Calculated properties

Compound & Symmetry & Theory & Volume per atom [A^3/atom] & experiment \\
\hline
ordered PdIn0.5Al0.5 & P2_1 & r2SCAN & 16.2 & - \\
Cu3Au-type PdCu3 & - & PBE & 12.9 & volume 12.56 Å³/atom (diffraction) \\
calcite-type scandium borate & - & BEEF-vdW & 10.3 & volume 9.93 Å³/atom (diffraction) \\
Zn2GaSe3I & P1 & r2SCAN+rVV10 & 25.5 & - \\